First-principles data

[r2SCAN+D3(BJ)] Pt1 S9 Se1 Sn4 [No. 8]: atomic volume = 22.6 Å³ per atom
[hybrid DFT (HSE06)] Al1 As3 B1 Ga1 [No. 44]: atomic volume = 19.6 Å³ per atom
[DFT (r2SCAN)] Cr2 V1 [No. 227]: atomic volume = 12.3 Å³ per atom
[DFT (r2SCAN)] NbFeIrAl [F-43m]: atomic volume = 14.2 Å³ per atom
[DFT (PBEsol)] Ni1 Y1 Zn3 [No. 11]: atomic volume = 16.3 Å³ per atom
[DFT (PBEsol)] Hf2ZrTiO2 [C2/m]: atomic volume = 14.5 Å³ per atom
[LAK] B2CSe [I-42d]: atomic volume = 10.0 Å³ per atom
[r2SCAN+D3(BJ)] Au2 Br1 I1 [No. 101]: atomic volume = 29.9 Å³ per atom
[PET-OMat-S (machine-learned potential)] Co1 Pd4 Pt4 [No. 8]: atomic volume = 15.0 Å³ per atom
[DFT (PBEsol)] C2 F4 Lu1 Sc3 [No. 8]: atomic volume = 12.9 Å³ per atom
[DFT (PBEsol)] Zr4Co [Ibam]: atomic volume = 19.8 Å³ per atom
[PET-OMat-S (machine-learned potential)] Hf2WPb [P4/mmm] (remark: doubtful: it relaxed to a cell whose proportions differ from the given one's by over 8%): atomic volume = 21.2 Å³ per atom
[MACE-MPA-0 (machine-learned potential)] Ta2NbWIr [Fmm2]: atomic volume = 16.9 Å³ per atom
[DFT (PBEsol)] S5 Se1 Zn6 [No. 21]: atomic volume = 19.7 Å³ per atom
[DFT (r2SCAN)] Co1 Fe8 [No. 139]: atomic volume = 11.6 Å³ per atom
[OFR2] AlB2-type MgB2: atomic volume = 9.5 Å³ per atom [measured: volume 9.68 Å³/atom (diffraction)]
[DFT (r2SCAN)] Co1 Mg2 Rh1 Si1 [No. 26]: atomic volume = 15.0 Å³ per atom
[DFT (r2SCAN)] P1 Si1 [No. 58]: atomic volume = 20.5 Å³ per atom [measured: P1 Si1 (Cmc21): volume 20.64 Å³/atom (293 K, diffraction)]
[DFT (r2SCAN)] Ga1 Mg3 [No. 221]: atomic volume = 19.9 Å³ per atom
[DFT (PBEsol)] CaBe2Ge2-type ThCo2P2: atomic volume = 14.3 Å³ per atom
[DFT (PBEsol)] Hf3Pt2NiAl3 [P-62m]: atomic volume = 16.5 Å³ per atom
[DFT (PBEsol)] Mo6 Nb2 W3 [No. 12]: atomic volume = 15.7 Å³ per atom
[HSE12] Ag3 Pd1 Si4 Zn2 [No. 5]: atomic volume = 17.5 Å³ per atom
[r2SCAN+SOC] Ca3 Ga3 Hf1 Ir3 Ti2 [No. 44]: atomic volume = 16.9 Å³ per atom
[hybrid DFT (HSE06)] Ca1 O3 Zr1 [No. 148]: atomic volume = 13.6 Å³ per atom [measured: Ca1 O3 Zr1 (Pm-3m): volume 12.99 Å³/atom (diffraction)]
[DFT (PBEsol)] Pb5 S2 Se1 Te2 [No. 12]: atomic volume = 29.1 Å³ per atom
[PET-OMat-S (machine-learned potential)] Au1 Ca3 Ge2 In3 [No. 189]: atomic volume = 24.3 Å³ per atom
[DFT (r2SCAN)] LiLuTe2 [R-3m]: atomic volume = 27.9 Å³ per atom
[DFT (PBEsol)] Co4 Cr3 Ge4 Mn1 [No. 12]: atomic volume = 11.8 Å³ per atom
[DFT (PBEsol)] Ag1 Mn1 Zn1 [No. 129]: atomic volume = 13.4 Å³ per atom
[DFT (PBEsol)] WCoPt [Imm2]: atomic volume = 13.5 Å³ per atom
[PET-OMAD-S (machine-learned potential)] Ag1 Au1 Ge4 P4 [No. 13]: atomic volume = 19.2 Å³ per atom